crystal, space group, theory, wavenumber shift per unit pressure of the highest-lying mode [cm-1/GPa], −d ln ω_max/d ln V, min. Grüneisen γ (modes ≥ 50 cm-1), K [GPa], experimental value
Mg5Si2O8F2, P21/c, DFT (r2SCAN), 5.4, 0.68, 0.01, 124, -
hcp Ag, P63/mmc, DFT (r2SCAN), 4.4, 2.80, 2.2, 103, Ag (Fm-3m): bulk modulus 100 GPa (approximate value)
stannite-type CZTSe, -, DFT (r2SCAN), 4.5, 1.28, -1.8, 64, -
fluorite zirconium dioxide, -, DFT (r2SCAN), 3.3, 1.48, 1.48, 257, "ZrO2 (cubic, Fm-3m): bulk modulus 239 GPa (film, nanostructure, nanocrystalline, 5-10 nm grains, stabilizer-free, derived from indentation, nanoindentation)"
Ca3MoO6, R-3, DFT (r2SCAN), 5.4, 0.82, -0.4, 117, -
tin(IV) sulfide, R-3m, r2SCAN+rVV10, 3.9, 0.27, 0.09, 25, "SnS2 (berndtite, P-3m1): bulk modulus 29 GPa (single crystal, isothermal, linear P-V fit to 5 GPa, static compression)"
In2SiF6, Fmmm, r2SCAN+rVV10, -5.3, -0.13, -0.4, 18, -
antimony triselenide, C2/m, r2SCAN+rVV10, 0.3, 0.03, -0.17, 26, "Sb2Se3 (Pnma): bulk modulus 32.7 GPa (powder, pressure-volume equation of state)"
Sr4Al6O12Te sodalite, -, DFT (r2SCAN), 9.6, 0.88, -3.2, 87, -
filled skutterudite LaRu4As12, Im-3, DFT (r2SCAN), 4.3, 2.25, 0.4, 136, -
TaPd2, Immm, DFT (r2SCAN), 1.8, 1.94, 1.8, 221, -
AgCu2SnF8, C2/m, DFT (r2SCAN), 1.8, 0.15, -0.9, 42, -
La4Ge3, I-43d, DFT (r2SCAN), 2.7, 0.90, 0.5, 52, -
Ba5Cr5O14, C2/m, r2SCAN+U, 4.5, 0.58, 0.23, 109, -
monoclinic lanthanum scandium borate, C2/c, DFT (r2SCAN), 5.9, 0.64, -1.4, 145, -
GdFe4B, P6/mmm, DFT (r2SCAN), 6.3, 1.53, 0.34, 146, -